Al₂GaTi₃ in No. 65 / DFT (PBEsol) / bulk modulus K: 123 GPa
Pb4SSe2Te in P2/m / LDA (VWN) (remark: doubtful: the gap is so narrow that the bands may be crossed or inverted) / calculated VBM–CBM gap: 0.13 eV
BiLaSrS in No. 160 / SevenNet-0 (machine-learned potential) / volume per atom: 32.7 Å³ per atom
ZnIrTiY in No. 216 / DFT (r2SCAN) / volume per atom: 18.0 Å³ per atom
TaHfTiSe₆ in No. 156 / r²SCAN+rVV10 (remark: without LO-TO splitting) / maximum zone-center phonon frequency (no LO-TO splitting): 306 cm⁻¹
YHBrI in R3m / HSE06+D3(BJ) / bulk modulus K: 33 GPa
Y₂ZnO₄ in No. 227 / rSCAN (remark: doubtful: it includes the strain energy of another functional's geometry) / formation energy per atom: -3.07 eV/atom
Ru₃Si in No. 225 / AM05 / volume per atom: 13.1 Å³ per atom
Cu2ZnI4 in P-42m / DFT (LDA) / single-crystal elastic constant C33: 44.62 GPa / single-crystal elastic constant C44: 22.88 GPa / Poisson's ratio (Voigt–Reuss–Hill average): 0.297 / polycrystalline longitudinal elastic wave velocity vl: 3.049 km s⁻¹ / transverse elastic wave velocity in the polycrystal: 1.638 km s⁻¹ / Debye temperature derived from elastic moduli: 178.3 K
ZnBaO₂ in No. 152 / HISS / calculated VBM–CBM gap: 4.77 eV
CrFe2Ir9 in P-3m1 / TM / calculated VBM–CBM gap: 0.00 eV
benitoite-type BaSi₄O₉ / SevenNet-0 (machine-learned potential) / formation energy per atom: -2.88 eV/atom
Li₄OBrI in No. 107 / DFT (PBEsol) (remark: without LO-TO splitting) / maximum zone-center phonon frequency (no LO-TO splitting): 554 cm⁻¹
W2Ru in P4/mmm / DFT (PBEsol) / product of resistivity and electron mean free path along the c direction: 8.302 10⁻¹⁶ Ω m²
Y₂O₂Te in No. 139, external pressure of 5 GPa / DFT (r2SCAN) / calculated minimum direct energy gap: 2.843 eV
Cu₄PdSb in No. 216, external pressure of 8 GPa / MACE-MPA-0 (machine-learned potential) (remark: without LO-TO splitting) / maximum zone-center phonon frequency (no LO-TO splitting): 330 cm⁻¹
InLa₂MgN in No. 123 / hybrid DFT (HSE06) / lowest zone-centre optic mode frequency (negative when imaginary): 46.37 cm⁻¹
ZnZrHfN in No. 12 / DFT (LDA) / volume per atom: 14.9 Å³ per atom
AlAg₄ in No. 65 / DFT (r2SCAN) / N(E) within ~0.2 eV of EF: 0.273 states/eV per atom / direction-averaged Drude plasma frequency: 7.371 eV / bulk resistivity × MFP, directional mean: 10.91 10⁻¹⁶ Ω m²
Mg2SeTe in I-42d, +2.4% biaxial strain in the (001) plane / PBEsol+SOC / calculated minimum direct energy gap: 1.934 eV
Pt₂FeCo in No. 119 / DFT (PBEsol) (remark: not the ground state) / N(E) within ~0.2 eV of EF: 1.390 states/eV per atom / average Fermi velocity: 2.176 10⁵ m/s / DOS spin polarization near EF: 17.43 % / G_VRH: 88.24 GPa / polycrystalline Young's modulus (Hill): 237.2 GPa / single-crystal elastic constant C11: 316.4 GPa
Au3Cu5 in Cmmm, -2.4% biaxial strain in the (001) plane / DFT (PBEsol) / lowest zone-centre optic mode frequency (negative when imaginary): 54.61 cm⁻¹
HfS2 in I4/m / optB88-vdW / calculated minimum direct energy gap: 1.389 eV
ScAu2Cd in Fm-3m, on the lattice of CeAu2Cd / HSE12s / N(E) within ~0.2 eV of EF: 0.494 states/eV per atom / average Fermi velocity: 7.992 10⁵ m/s
Rh₄Y₃La in No. 8 / N12 / N(E) within ~0.4 eV of EF: 0.501 states/eV per atom / enthalpy of mixing ΔH_mix from the Cmcm end members LaRh and YRh: 4.365 meV per atom
Cr3Si-type PtTi₃, external pressure of 3 GPa / hybrid DFT (HSE06) / calculated VBM–CBM gap: 0.00 eV [experiment: PtTi3 (Pm-3n) at ambient pressure: band gap 0 eV (a metal, no gap)]
α-VIr in Cmmm, -0.5% uniaxial strain along [100] / DFT (r2SCAN) / lowest zone-centre optic mode frequency (negative when imaginary): 121.7 cm⁻¹
SnAuNi in No. 139, -0.75% [100] uniaxial strain / DFT (r2SCAN) / volume per atom: 17.2 Å³ per atom
CdZnBa₄ in No. 65 / hybrid DFT (HSE06) / calculated VBM–CBM gap: 0.00 eV
Al₃Ga₂P₄As in No. 44, +2.4% biaxial strain in (010), no Poisson relaxation / DFT (PBEsol) (remark: without LO-TO splitting) / maximum zone-center phonon frequency (no LO-TO splitting): 437 cm⁻¹
CdAuNiSr in No. 160 / hybrid DFT (HSE06) / lowest zone-centre optic mode frequency (negative when imaginary): 67.55 cm⁻¹
Cu₅Au₂Ag in No. 65 / hybrid DFT (HSE06) / volume per atom: 14.1 Å³ per atom